First-principles data

PBEsol run on α-zinc pyrovanadate, strained +2.25% in shear between [010] and [100] finished: calculated bandgap energy = 2.46 eV
HSE06 run on zirconium disulphide (ZrS2) (Fd-3m) finished: calculated bandgap energy = 1.25 eV; vs expt.: ZrS2 (1T, P-3m1): band gap 1.7 eV
HISS run on In5GaAlAsSb6 (Cm) finished: calculated bandgap energy = 0.80 eV
HSE06+D3(BJ) run on Hf2ZrTiS4Se4 (P1) finished: calculated bandgap energy = 0.75 eV
LDA run on TlSbF4 (C2), -2% (001) biaxial strain finished: calculated bandgap energy = 4.15 eV
r2SCAN run on TlAgTe (P-6m2) finished: calculated bandgap energy = 0.00 eV
optB88-vdW run on Sr2YAgSe4 (P2/m) finished: calculated bandgap energy = 0.75 eV
rSCAN run on HfPtSi (Imm2) finished: calculated bandgap energy = 0.00 eV
DD-r2SCANH run on CuGaC4P4 (P-43m) finished: calculated bandgap energy = 5.15 eV
r2SCAN run on Au2HPS4 (P1) finished: calculated bandgap energy = 2.40 eV
MS-PBEl run on NbPt2 (Immm) finished: calculated bandgap energy = 0.00 eV
r2SCAN+rVV10 run on V4CrNi (P4/mmm) finished: calculated bandgap energy = 0.00 eV
PBEsol run on B3As2Sb (I-4m2) finished: calculated bandgap energy = 0.73 eV
PBEsol run on GeTiO4 (Cc), on the lattice of GeSiO4 finished: calculated bandgap energy = 4.15 eV
r2SCAN+SOC run on Co3Ni (Pm-3m), at 1.5 gigapascals finished: calculated bandgap energy = 0.00 eV
optB88-vdW run on Y3Ge2 (R-3m) finished: calculated bandgap energy = 0.00 eV